[DSH+SOC] AlSnO3 in P-31m, keeping the AlGeO3 lattice: theoretical energy gap = 5.65 eV
[rev-vdW-DF2] silicon monophosphide in R3m, +2% strain applied along the [1-100] axis: theoretical energy gap = 0.00 eV; vs experimental value: unstrained SiP (Cmc21): band gap 1.71 eV
[DFT (r2SCAN)] Ga4Al3P4As3 in R3m: theoretical energy gap = 1.63 eV
[hybrid DFT (HSE06)] CsTlK2I4 in P2/m: theoretical energy gap = 4.25 eV
[rev-vdW-DF2] NaCl2 in I4/mmm: theoretical energy gap = 2.28 eV
[DD-PBE0] InAl4N5 in R3m: theoretical energy gap = 2.91 eV; vs experimental value: Al0.8In0.2N (alloy, P63mc): band gap 4.24 eV (film, along c, 300 K, spectroscopic ellipsometry)
[TASK] CdZn5SSe5 in Cm: theoretical energy gap = 2.85 eV
[hybrid DFT (HSE06)] NbPt2 in Immm, applied [100]–[001] shear of +1.5%: theoretical energy gap = 0.00 eV
[HISS+SOC] YInSc2Te2 in P4mm, (001) biaxial strain, ε = -0.8%: theoretical energy gap = 0.00 eV
[DFT-LDA] SnGe in C2/m, at 8 GPa: theoretical energy gap = 0.23 eV
[GAM] SrScGa in P4/nmm, keeping the SrScSn lattice (remark: doubtful: it relaxed to a cell whose proportions differ from the given one's by over 8%): theoretical energy gap = 0.00 eV
[DFT (PBEsol)] Nb4Rh in R-3m: theoretical energy gap = 0.00 eV
[WC] chalcopyrite AgInS2 in I-42d: theoretical energy gap = 0.32 eV; vs experimental value: band gap 1.87 eV (tetragonal chalcopyrite)
[DFT-LDA] CeAu2Al in Fm-3m: theoretical energy gap = 0.00 eV
[DFT-LDA] MnFeNiGa in F-43m, at a pressure of 10 GPa: theoretical energy gap = 0.00 eV
[DFT (r2SCAN)] GaIn4As3P2 in R3m: theoretical energy gap = 0.19 eV